First-principles data

Cu2Pt [P-3m1] / r2SCAN meta-GGA / mean atomic volume 13.1 Å³ per atom
Cr3FeCo4 [I4/mmm] / MACE-MPA-0 (machine-learned potential) / mean atomic volume 10.9 Å³ per atom
C14H16Cl2N2O6 [P-1], +2.4% biaxial strain in the (100) plane / PET-MAD-S 1.6+D3(BJ) (machine-learned potential) / mean atomic volume 9.8 Å³ per atom [experiment: unstrained C14H16Cl2N2O6 (P-1): volume = 9.91 Å³/atom (180 K, diffraction)]
B8 aluminum arsenide / GFN1-xTB (tight binding) (remark: doubtful: it relaxed to a cell whose proportions differ from the given one's by over 8%) / mean atomic volume 16.7 Å³ per atom [experiment: AlAs (F-43m): volume = 22.67 Å³/atom (diffraction)]